Computed values

| compound | symmetry | system | measured | theory | remark | result |
|---|---|---|---|---|---|---|
| ZnBeTeSe | Pmc21 | - | - | DFT-r2SCAN | - | Voigt–Reuss–Hill shear modulus 36.00 GPa; Young's modulus E in the Hill approximation 90.53 GPa; Γ-point frequency of the computational cell's topmost phonon branch 475.7 cm-1; energy of mixing ΔE_mix (reference states: BeZnTe2 and BeZnSe2, both in space group Pmc21) 40.69 meV atom⁻¹; Poisson's ratio (Voigt–Reuss–Hill average) 0.258; polycrystalline longitudinal sound velocity 4.611 km/s |
| Y8Ge3TeSe4 | R-3m | neutral yttrium self-interstitial (Y_i), 32-atom supercell, elemental reference states | - | DFT-PBEsol | - | E_form 4.24 eV |
| Pd5Ti3 | P4/mmm | tin substitutional on palladium (Sn_Pd) (next to 2 Pd and 8 Ti), sublattice concentration 1/20 | - | DFT-HSE06 | - | DOS within ~0.4 eV of EF 0.438 states/eV per atom |
| Tl2ReCl6 | Fm-3m | Cd substituting for Tl, 1 in 8 | - | DFT (LDA) | not the ground state | total spin moment ms of the cell 11 μB; largest atomic spin magnetic moment 2.059 μB |
| CrNa3H6 | R-3 | manganese substitutional on chromium (Mn_Cr), sublattice concentration 1/7 | - | DFT-HSE06 | - | calculated electronic gap between occupied and empty levels 2.683 eV; total spin moment ms of the cell 20 μB; largest atomic spin magnetic moment 2.347 μB |
| ZnTi2N | - | thin film exposing the (10-10) face, ≈13 Å thick, Ti → Cr substitution at the outermost Ti sites | - | DFT-r2SCAN | doubtful | electron work function 3.57 eV |
| GaAu2BaSi | P4/nmm | (100) facet, 6.8 Å thick film | - | MACE-MPA-0 (machine-learned potential) | - | surface energy σ 0.65 J/m² |
| Ag5Hf | P4/mmm | - | - | SevenNet-0 (machine-learned potential) | - | volume per atom 18.7 Å³/atom |
| Mg7In2 | P-31m | (10-11) surface, 8.1 Å film | - | DFT-HSE06 | - | electron work function 3.75 eV |
| Cr2YbSi2 | I4/mmm | (100) facet, 3.7 Å thick film | - | PBEsol+SOC | - | electron work function 4.13 eV |
| WAlO4 | P21/c | (010) surface, 9.0 Å film | - | DFT-r2SCAN | - | avg. NN distance rNN 1.843 angstrom; vertical distance between the film's topmost and bottommost nuclei 8.792 angstrom; minimum atomic pair distance r_min 1.798 angstrom |
| Sc5NO5 | C2/m | - | - | DFT-PBEsol | - | frequency of the lowest Γ-point optical mode (negative values denote imaginary frequencies) 188.0 cm-1 |
| Pd5InSe | P4/mmm | - | a = 4.029, c = 6.986 Å (powder diffraction) | DFT-r2SCAN | - | lattice constant a 4.049 angstrom; c 7.089 angstrom; ρ 10.37 g/cc; avg. NN distance rNN 2.637 angstrom; mean bond length at the In site for 12-fold coordination 2.842 angstrom |
| SnTi3 | Pm-3m | zinc substitutional on tin (Zn_Sn), Zn doping level: 25% | - | DFT-PBEsol | - | DOS within ~0.4 eV of EF 1.354 states/eV per atom |
| Cr2CoIrC | C2/m | - | - | MS-PBEl | - | DOS within ~0.4 eV of EF 0.925 states/eV per atom |
| Sr2BiSbO4BrCl | Pm | - | - | LAK | doubtful: it includes the strain energy of another functional's geometry | energy of mixing ΔE_mix (reference states: Sr2Sb2O4BrCl and Sr2Bi2O4BrCl, both in space group Pm) -2.112 meV atom⁻¹ |
| Ti3Cu4Al2 | P-3m1 | - | - | DFT-r2SCAN | - | DOS within ~0.2 eV of EF 0.392 states/eV per atom; spin polarization P close to the Fermi level -5.21 %; largest atomic spin magnetic moment 0.803 μB |
| Cu2GeS3 | Imm2 | bismuth substitutional on sulfur (Bi_S) (next to 2 Cu and 2 Ge), sublattice concentration 1/15 | - | vdW-DF3-opt1 | - | DOS within ~0.4 eV of EF 0.205 states/eV per atom |
| IrLiK3O4 | C2/c | neutral potassium vacancy (V_K) (4-fold site), 36-atom supercell, elemental reference states | - | PET-OMat-S+D3(BJ) (machine-learned potential) | - | E_form 2.37 eV |
| TiZrPb2O6 | R3m | indium substitutional on lead (In_Pb) (site 2 of 2), sublattice concentration 1/8 | - | DD-r2SCANH | - | calculated electronic gap between occupied and empty levels 1.805 eV; total spin moment ms of the cell 1 μB; largest atomic spin magnetic moment 0.259 μB |
| GaAgSr2 | Amm2 | - | - | DFT-PBEsol | - | transverse sound velocity vt of the polycrystalline aggregate 1.605 km/s; Debye temperature from elastic constants 171.8 K |
| Cr3V | Cmcm | (010) facet, 8.0 Å thick film | - | DFT-r2SCAN | - | electron work function 4.86 eV |
| Zr3CAs | Cmcm | (110) facet, 6.6 Å thick film | - | HISS | - | calculated energy gap 0.00 eV |
| B8 AlP | - | (10-10) facet, 18.6 Å thick film | - | r2SCAN+rVV10 | doubtful: it includes the strain energy of another functional's geometry | surface energy σ 1.37 J/m² |
| TaSr2RbO5 | Immm | (100) facet, 8.0 Å thick film | - | r2SCAN+rVV10 | - | EA 0.88 eV |
| FeHf4 | I4/m | - | - | PET-OMat-S (machine-learned potential) | - | ΔHf -0.07 eV atom⁻¹ |
| Al4InN5 | Imm2 | neutral aluminum vacancy (V_Al) (site 1 of 2), 50-atom supercell, elemental reference states | - | DFT-PBEsol | - | E_form 9.51 eV |
| Al2InAs2Sb | Cm | - | - | DFT-r2SCAN | - | lattice constant a 13.95 angstrom; unit cell dimension b 4.228 angstrom; c 5.986 angstrom; ρ 4.572 g/cc; avg. NN distance rNN 2.520 angstrom; mean bond length at the Al site for 4-fold coordination 2.542 angstrom |
| Al4InSb5 | I-4m2 | neutral aluminum self-interstitial (Al_i), 30-atom supercell, elemental reference states | - | vdW-DF-C09 | doubtful: it includes the strain energy of another functional's geometry | E_form 2.21 eV |
| Pt4Rh3Ru2 | C2/m | - | - | DFT-HSE06 | doubtful: it includes the strain energy of another functional's geometry | ΔHf -0.02 eV atom⁻¹ |
| Zr2Hf3S8Te2 | P-3m1 | phosphorus substitutional on sulfur (P_S) (site 1 of 4), sublattice concentration 1/32 | - | BEEF-vdW | - | DOS within ~0.4 eV of EF 0.197 states/eV per atom |
| NbHf4C2N3 | C2/m | neutral nitrogen vacancy (V_N) (next to 6 Hf), simulation box of 30 atoms | - | HLE17 | - | DOS within ~0.4 eV of EF 0.315 states/eV per atom |